AgAl3Bi2Se2 (P-4m2), at a pressure of 1 GPa; HSE06; calculated band gap: 0.45 eV
Ba4SnGe3O12 (P1); HSE06; calculated band gap: 4.70 eV
MnPdGa2 (P4/mmm); MS-B86bl (remark: not the ground state); electronic DOS in a window of about ±0.2 eV centered on the Fermi energy: 0.362 states/eV per atom; Fermi-surface average of v_F: 4.964 10⁵ m/s; spin polarization around the Fermi energy: -28.22 %; maximum local spin moment: 2.457 Bohr magnetons
bismuth selenide (Bi2Se3) (P31c), -1% equibiaxial strain in (10-10); PBEsol+D3(BJ) (remark: doubtful); hole effective mass (harmonic mean over directions): 0.680 m_e; vs measured: unstrained Bi2Se3 (R-3m): hole mass 0.25 m_e (cyclotron mass, B perpendicular to c)
Zr2Ta2Ge3 (C2/m); r²SCAN; ΔE_f: -0.43 eV per atom
TiTa7 (P4/mmm); PBEsol; volume: 17.5 Å3/atom
1T-niobium ditelluride (P-3m1), -1.6% axial strain in the [11-20] direction; PBEsol+D3(BJ)-ATM; volume: 23.6 Å3/atom; vs measured: unstrained NbTe2 (C2/m): volume 26.20 Å³/atom (diffraction)
CdBiSeS (R3m); PBEsol; volume: 24.1 Å3/atom
ScMn2 (Fd-3m); vdW-DF-cx; volume: 13.4 Å3/atom
lead sulfide (PbS) (P6_3mc), -1% equibiaxial strain in (0001); r²SCAN+rVV10; calculated smallest valence-to-conduction band gap at the same k-point: 0.680 eV; vs measured: unstrained PbS (rocksalt, Fm-3m): smallest direct gap 0.41 eV (300 K, direct)
NiPd3InBi (P3m1); SCAN; electronic DOS in a window of about ±0.2 eV centered on the Fermi energy: 0.581 states/eV per atom
CaZn3Se3Te (R3m); r²SCAN; electron effective mass: 0.16 m_e
Ru3PtAl4 (R-3m), +1.5% biaxial strain in the (0001) plane, other dimensions held; PBEsol (remark: doubtful: the average over energy may be far from the value at the Fermi level itself, and can even change the other way); electronic DOS in a window of about ±0.2 eV centered on the Fermi energy: 0.415 states/eV per atom
Ti2Co2SiGe (Pmc2_1), Pmc21-ordered, unlike-pair fraction 25%; r²SCAN; lattice constant a: 3.730 Å; b: 13.79 Å; lattice parameter c: 6.148 Å; density ρ: 6.601 g/cm3; mean nearest-neighbour distance: 2.405 Å
C14H14B2N2O12Pt (P-1), at a pressure of 3 GPa; LDA; calculated smallest valence-to-conduction band gap at the same k-point: 1.069 eV
Ti2TaAlIr4Ru8 (Fmm2); MACE-MPA-0 (machine-learned potential); compression modulus: 270 GPa
Co2FeSi (Fm-3m), +1.8% shear strain between [001] and [110]; PBEsol+SOC; magnetic moment: 1.30 μ_B/atom; vs measured: unstrained Co2FeSi (Fm-3m): saturation moment per atom 1.482 μB (powder, 4.2 K, SQUID magnetometry)
La9Co2NiBi3 (P-3m1), -2.4% uniaxial strain along [1-100]; PBEsol (remark: doubtful: the cells may differ in a second way, such as a distortion that only some of them made, so their differences needn't come from the stated change); electronic DOS in a window of about ±0.4 eV centered on the Fermi energy: 0.972 states/eV per atom
CeAuOS (Cmme), shear strain of +3.6% between the [010] and [001] directions; OFR2 (remark: doubtful: the cells may be in different spin or electronic states, so their differences needn't come from the stated change); electronic DOS in a window of about ±0.2 eV centered on the Fermi energy: 0.660 states/eV per atom; spin polarization around the Fermi energy: 73.54 %; maximum local spin moment: 0.785 Bohr magnetons
CaMnCl4 (P2/m); r²SCAN+rVV10+SOC; maximum local spin moment: 4.538 Bohr magnetons; largest single-atom μ_orb (magnitude): 0.001 Bohr magnetons
Sn3GeO8 (Pmmm), +1% biaxial strain in the (010) plane; HSE06@PBE; calculated band gap: 2.41 eV
Mn2FeAl (Fm-3m); PET-OMat-S (machine-learned potential) (remark: not the ground state); compression modulus: 98 GPa
C6H18Cr2N12 (R-3), -0.8% axial strain in the [1-100] direction; r²SCAN0; maximum local spin moment: 2.740 Bohr magnetons
K2TeO2F4 (I4/m); DD-r²SCANH; calculated band gap: 8.57 eV
SnGe4Si7 (P3m1), +3% equibiaxial strain in (0001); PET-OMat-S (machine-learned potential); volume: 23.6 Å3/atom
C6H6F8O6 (C2/c); HSE06+D3(BJ); calculated smallest valence-to-conduction band gap at the same k-point: 6.705 eV
YCo2Sb2 (I4/mmm); PET-OMat-S (machine-learned potential); lowest zone-center optical phonon frequency (negative if imaginary): 52.43 cm-1
RbBrCl2 (R-3m), +2% (0001) biaxial strain, out-of-plane dimension fixed; HSE06; electron effective mass: 0.97 m_e
AlCoNi2C (P4/mmm); PET-OMat-S (machine-learned potential) (remark: without LO-TO splitting); highest optical phonon frequency at Γ: 643 cm-1
Ir2ZnAl (P42/mmc); r²SCAN; total energy with respect to the Fm-3m-ordered phase: 4.023 meV/atom
ZrNbC2 (P4/mmm), in the unit cell of TiNbC2; PBEsol+SOC; electronic DOS in a window of about ±0.2 eV centered on the Fermi energy: 0.290 states/eV per atom; Fermi-surface average of v_F: 6.997 10⁵ m/s
Zr3NbAl2C2 (P-3m1), P-3m1-ordered, unlike-pair fraction 0%; MACE-MPA-0 (machine-learned potential); volume: 16.6 Å3/atom